Calculated properties

r²SCAN predicts that Sc6Se5 in C2/m has an atomic volume of 21.2 Å3/atom.

r²SCAN predicts that KSc3Se4 in P63/mmc has an atomic volume of 23.1 Å3/atom.

r²SCAN predicts that Zr6Rh7Al16 in Fm-3m has an atomic volume of 15.9 Å3/atom.

r²SCAN predicts that Sc5TeSe5 in C2/m has an atomic volume of 22.9 Å3/atom.

r²SCAN gives Nb2As3 in C2/m an atomic volume of 19.4 Å3/atom.

r2SCAN+rVV10 gives Hg3ZrS2Cl6 in P21/c an atomic volume of 25.9 Å3/atom. Measurements on Hg3ZrS2Cl6 (P21/c) find a volume of 26.16 Å³/atom (diffraction).

r²SCAN gives SrAg2Au4 in I4/mmm an atomic volume of 20.3 Å3/atom.

r²SCAN gives Mn3GeC in Pm-3m an atomic volume of 12.8 Å3/atom. Measurements on Mn3GeC (I4/mcm) find a volume of 11.68 Å³/atom (diffraction).